| Formula | Space group | System | Theory | Theoretical minimum direct band gap [eV] | experiment |
|---|---|---|---|---|---|
| tetragonal HfO2 | P4_2/mnm | on the lattice of IrO2 | vdW-DF-cx | 4.352 | unstrained HfO2 (monoclinic, P21/c): smallest direct gap 5.61 eV (powder, 300 K, diffuse reflectance) |
| monoclinic ordered MgSe0.25Te0.75 | Cm | +1.5% biaxial strain in the (001) plane | B3LYP | 3.172 | - |